DFT results

When rhombohedral Li5RbSb2 in R-3m is calculated with r2SCAN meta-GGA, the ρ is 3.26 g cm⁻³, the decomposition energy (negative if stable) is 26 meV per atom and the E_coh is 2.39 eV atom⁻¹.
When tetragonal Be5Cl4F6 in P-4 is calculated with r2SCAN meta-GGA, the V/N is 20.2 Å3/atom.
When NiAl2Cl8 in C2/m is calculated with r2SCAN+rVV10 (remark: the magnetic order is undecided), the highest magnetic moment on any atom is 1.61 Bohr magnetons, the saturation magnetisation μ_0M_s is 0.00 T and the min(E_non-FM) − E_FM is 0.0 meV per magnetic atom.
In the lab, V2CoO6 (C2/m) shows a saturation moment per atom of 0.5 μB (powder, in a saturating field, 2 K, SQUID-VSM). We ran r2SCAN+U on α-V2CoO6 in C2/m (remark: the magnetic order is undecided) and found that its net magnetic moment μ is 0.00 μ_B/atom.
Experiment gives SeO2 (selenolite, tetragonal, P42/mbc) a density of 4.161 g/cm³ (299 K, X-ray diffraction). When SeO2 in P21/m is calculated with r2SCAN+rVV10, the ρ is 4.07 g cm⁻³, the E_coh is 3.44 eV atom⁻¹ and the Fermi-level density of states is 0.087 per eV per atom.
When orthorhombic Sc2CuKSe4 in Cmcm is calculated with r2SCAN+rVV10, the theoretical energy gap is 0.78 eV.
We ran HSE06 hybrid DFT on monoclinic MgCs2I4 in P2_1/m and found that its theoretical min. direct gap is 4.63 eV.
When orthorhombic NbC10F5 in Cmmm is calculated with r2SCAN+rVV10, the net magnetic moment μ is 0.00 μ_B/atom.
We ran r2SCAN meta-GGA on tetragonal Pd2NiFe in I4/mmm and found that its ρ is 10.23 g cm⁻³, its decomposition energy (negative if stable) is 56 meV per atom, its E_coh is 4.47 eV atom⁻¹ and its Fermi-level density of states is 1.03 per eV per atom.
In the lab, PdSb (P63/mmc) shows a band gap of 0 eV (B8_1, a metal, no gap). When sudburyite (PdSb) in P63/mmc (compare: mixture) is calculated with RPBE, the E_g (RPBE) is 0.00 eV.
When Sr3CaHfO6 in R-3c (compare: mixture) is calculated with DFT-LDA, the V_0 (LDA) is 14.34 Å3/atom and the LDA formation energy is -3.373 eV atom⁻¹.
We ran r2SCAN+U on orthorhombic MnClF in Pmn2_1 and found that its ρ is 3.57 g cm⁻³.